Calculated properties

Task: estimate the DFT-PBEsol result for RhNiCs2S4 in No. 10 (1/1 superlattice).
Answer: average volume per atom 21 A^3/atom

Task: estimate the PET-OMat-S (machine-learned potential) result for In3Pd2 in No. 164.
Answer: E_f -0.5 eV per atom
When it is measured, the formation enthalpy is -285 kJ/mol, or -0.5908 eV/atom (300 K, high-temperature direct drop calorimetry).

Q: What does DFT-r2SCAN give for AuPdV in No. 59 (2/2 superlattice)?
A: The E_f is -0.2 eV per atom.

Task: estimate the AM05 result for Ag3Cu3Pt2 in No. 166 (1/1 superlattice).
Answer: N(E) within ~0.4 eV of EF 0.404 states/eV per atom

Task: estimate the PET-OMat-S (machine-learned potential) result for In3Au2 in No. 164.
Answer: E_f -0.2 eV per atom

Q: What does DFT-r2SCAN give for InTlCu2Se4 in No. 17 (2/2 superlattice)?
A: The average volume per atom is 25 A^3/atom.

Q: What does DFT-r2SCAN give for AlB2-type MgB2 in P6/mmm?
A: The ρ is 2.665 g/cc, the mean nearest-neighbour distance is 2.013 Å, the cell parameter a is 3.071 Å, the lattice parameter c is 3.505 Å and the mean nearest-neighbour (NN) distance of magnesium for a coordination number of 12 is 2.493 Å.
When it is measured, the density is 2.57 g/cm³ (hexagonal, 298 K) and a = 3.086, c = 3.521 Å (hexagonal).

Task: estimate the PET-OMat-S (machine-learned potential) result for Sn2Ni2La2SiGe in No. 38 (1/1 superlattice).
Answer: elastic-constant Debye temperature TD 236.1 K

Q: What does DFT-PBEsol give for CuPt-ordered GaInAs2 in No. 160?
A: The calculated band gap is 0.0 eV.
Experiment gives Ga0.5In0.5As (alloy, F-43m) a band gap of 0.72 eV (polycrystal, 300 K, direct, n = 5e16 to 2.5e18 cm-3, photoconductivity).

Task: estimate the DFT (LDA) result for HfSiO4 in I41/amd (remark: doubtful: it includes the strain energy of another functional's geometry).
Answer: E_f -3.6 eV per atom
Experimentally, it has a formation enthalpy of -2050.6 kJ/mol (hafnon (zircon structure), 298 K, drop solution calorimetry).

Task: estimate the DFT-PBEsol result for TaBaO3 in No. 221.
Answer: N(E) within ~0.4 eV of EF 0.229 states/eV per atom

Q: What does BEEF-vdW give for Ta3Ti3WIr5 in Cmmm (2 + 2 superlattice)?
A: The N(E) within ~0.4 eV of EF is 0.761 states/eV per atom.

Q: What does DFT-PBEsol give for AuAgTi6 in No. 200 (1/1 superlattice)?
A: The N(E) within ~0.4 eV of EF is 1.162 states/eV per atom.

Task: estimate the DFT-r2SCAN result for Sr2AgMg in P21/m.
Answer: N(E) within ~0.4 eV of EF 0.757 states/eV per atom

Q: What does r2SCAN+D3(BJ) give for CuC2N3 in No. 63?
A: The average volume per atom is 13 A^3/atom.

Q: What does mTASK give for FeAgCl3I in No. 1?
A: The maximum spin magnetic moment on a single atom is 4.050 Bohr magnetons.

Task: estimate the MS-PBEl result for CuIr2Zr in No. 123 (remark: doubtful: the average over energy may be far from the value at the Fermi level itself, and can even change the other way).
Answer: N(E) within ~0.4 eV of EF 0.718 states/eV per atom

Q: What does PET-OMat-S (machine-learned potential) give for MoPdCo2Ge2 in P4mm?
A: The Voigt–Reuss–Hill shear modulus is 57.52 GPa, the polycrystalline Young's modulus (Hill) is 155.3 GPa, the c11 is 220.8 GPa, the c12 is 141.2 GPa, the c13 is 135.6 GPa and the c33 is 305.5 GPa.

Q: What does DFT-PBEsol give for CuTiAu4 in No. 38 (1/1 superlattice)?
A: The N(E) within ~0.4 eV of EF is 0.719 states/eV per atom, the spin polarization P close to the Fermi level is 15.16 % and the maximum spin magnetic moment on a single atom is 0.415 Bohr magnetons.

Q: What does DFT-PBEsol give for Sr2SiGeO6 in No. 51 (2/2 superlattice)?
A: The average volume per atom is 10 A^3/atom.

Q: What does DFT (LDA) give for Co4Mn2SiGe in No. 129 (2/2 superlattice)?
A: The E_f is -0.3 eV per atom.

Task: estimate the LC-ωPBE+SOC result for CdPb2Se3 in No. 71.
Answer: calculated band gap 4.3 eV

Task: estimate the DFT-HSE06 result for ZnNiPdHf in No. 216.
Answer: calculated band gap 0.0 eV

Task: estimate the DFT-r2SCAN result for NbNa2Cl2Br4 in No. 12.
Answer: average volume per atom 29 A^3/atom